DFT results

TiMoCu2 in P4mm was studied in EAM (force field) (remark: doubtful: it relaxed to a cell whose proportions differ from the given one's by over 8%), where its bulk modulus equals 127 GPa.

Within HSE06@PBE, Al4P3N in P-43m is found to have a theoretical band gap of 1.32 eV.

Within GW (G0W0@PBEsol), cubic STO in Pm-3m (-3% equibiaxial strain in (111)) is found to have a theoretical smallest direct gap of 3.622 eV. Experiment gives unstrained SrTiO3 (cubic perovskite, Pm-3m) a smallest direct gap of 3.75 eV (Γ-Γ).

Within DFT (PBEsol), 3R-gallium(II) selenide is found to have a theoretical band gap of 0.67 eV. When it is measured, the band gap is 2.0 eV.

K2Mn9O19 in C2/m was studied in PBE+U, where its volume equals 11.9 Å³/atom.

ordered Si0.5Sn0.5 in P6_3mc was studied in HSEsol, where its theoretical band gap equals 0.63 eV.

Within DFT (r2SCAN), wurtzite Si0.5Ge0.5 in P6_3mc is found to have a volume of 21.4 Å³/atom.

ScCoB4 in Pbam was studied in DFT (PBE), where its magnetic moment equals 0.00 μB/atom.

Within optB86b-vdW, SrNbSbS6 in P312 is found to have a volume of 25.3 Å³/atom.

LaAl2 (lanthanum dialuminide) in P6/mmm was studied in DFT-LDA, where its formation energy equals -0.45 eV/atom. In the lab, LaAl2 (Fd-3m) shows a formation enthalpy of -36 kcal/mol (298 K).

Ca3MgO4 in P4/mmm was studied in DFT (r2SCAN), where its shear modulus (Hill average) equals 86.65 GPa, its Young's modulus (Hill average) equals 210.2 GPa, its elastic constant C11 equals 235.2 GPa, its elastic constant C12 equals 65.19 GPa and its elastic constant C13 equals 64.02 GPa.

Within PET-OMat-S (machine-learned potential), Al2NP in R3m (uniaxially strained by -0.8% along [1-100]) is found to have an energy relative to the unstrained cell of 0.404 meV/atom and a uniaxial stress, positive in tension of -1.137 GPa.

Within PET-OMat-S (machine-learned potential), Zr2PbSi3 in C2/m is found to have a volume of 19.0 Å³/atom.

ScInGaAlO6 in R3 (+1.5% equibiaxial strain in (0001)) was studied in rev-vdW-DF2, where its theoretical smallest direct gap equals 2.968 eV.

NiTi2 in Fm-3m was studied in DFT (PBEsol), where its volume equals 16.0 Å³/atom. In experiments on NiTi2 (Fd-3m), the volume is 14.94 Å³/atom (diffraction).

Within Stillinger-Weber (force field), wurtzite zinc(II) selenide in P6_3mc is found to have an elastic constant C44 of 25.07 GPa.

Within rVV10, PbSiGe2 in P-4m2 is found to have a volume of 27.7 Å³/atom.

Zn4ZrP2As2 in P4/mmm (+1% biaxial strain in the (001) plane) was studied in DFT (PBEsol), where its density of states within about 0.2 eV of the Fermi level equals 0.170 states/eV per atom, its energy relative to the unstrained cell equals 1.688 meV/atom and its mean in-plane stress, positive in tension equals 1.546 GPa.

ordered Ga0.5Sc0.5N in R3m was studied in DFT (PBEsol), where its density equals 4.618 g/cm³, its mean distance to the nearest neighbour equals 1.988 Å, its lattice constant a equals 3.305 Å, its lattice constant c equals 16.27 Å and its mean distance from the Sc site to its 4 nearest neighbours equals 2.062 Å.

Na3VO4 (trisodium vanadate) in I-42m (+1.6% equibiaxial strain in (001)) was studied in DFT (PBE), where its energy relative to the unstrained cell equals 1.192 meV/atom and its mean in-plane stress, positive in tension equals 0.761 GPa.

Y2SiWO8 in I-4 (+0.5% uniaxial strain along [001]) was studied in DFT (PBEsol), where its lattice constant a equals 5.023 Å, its lattice constant c equals 10.94 Å, its density equals 6.229 g/cm³, its mean distance to the nearest neighbour equals 1.830 Å, its shortest distance from Y to its first shell of neighbours equals 2.267 Å and its longest distance from Y to its first shell of neighbours equals 2.427 Å.

Within DFT (PBE), MgCoO2 in Cm is found to have a largest spin moment on one atom of 2.531 μB.

Hf2Ti3SiCN3 in Imm2 (at 4.5 GPa) was studied in DFT (PBEsol), where its volume equals 12.2 Å³/atom.

Within vdW-DF2, K2MgF2Cl2 in I4/mmm is found to have a theoretical smallest direct gap of 4.586 eV.